formula & space group & case & lab value & theory & remark & computed band gap [eV] \\
\hline
Y4PSb3 & Cmmm & on the lattice of Sc4PSb3 & - & PBEsol+SOC & - & 0.00 \\
PbMn$_2$ & P6$_3$/mmc & - & - & DFT-LDA & - & 0.00 \\
CdSnPAs & I212121 & - & - & B3PW91 & - & 0.95 \\
HfCaNa$_2$Te$_4$ & P2/m & -2.4% equibiaxial strain in (001) & - & WC & doubtful: the gap is so narrow that the bands may be crossed or inverted & 0.03 \\
AlInBSb$_3$ & Cm & - & - & HSE06 hybrid DFT & - & 0.40 \\
AlGa$_3$BAs$_5$ & R3m & lattice parameters set to Ga$_3$AlBP$_5$ values & - & HISS+SOC & - & 1.32 \\
AuRbC$_2$ & P4/mmm & - & - & r2SCAN meta-GGA & - & 2.22 \\
AuLaBaO$_4$ & I4mm & lattice parameters set to BaLaCuO$_4$ values & - & WC & - & 0.00 \\
AlSiP & R3m & - & - & DFT (PBEsol) & - & 1.01 \\
NbSe$_2$H & R3m & - & - & rev-vdW-DF2 & - & 1.31 \\
Mg2Pt6C & Fm-3m & - & - & r2SCAN meta-GGA & - & 0.00 \\
ordered Sc$_{0.5}$Al$_{0.5}$N & I4$_1$/amd & -3% equibiaxial strain in (110) & - & HSE06 hybrid DFT & - & 1.83 \\
ordered Hf$_{0.2}$Zr$_{0.8}$Se$_2$ & P-3m1 & +2% [11-20] uniaxial strain & - & r2SCAN+rVV10 & - & 0.60 \\
ReWTeSe$_3$ & Pmn2$_1$ & - & - & HSE06 hybrid DFT & - & 0.00 \\
LiPd$_2$Pt & P4/mmm & - & - & r2SCAN+rVV10 & - & 0.00 \\
LaLuO3 & P-6m2 & - & LaLuO3 (Pnma): optical gap 5.6 eV (at an unstated temperature, on a single crystal) & DD-r2SCANH & - & 4.51 \\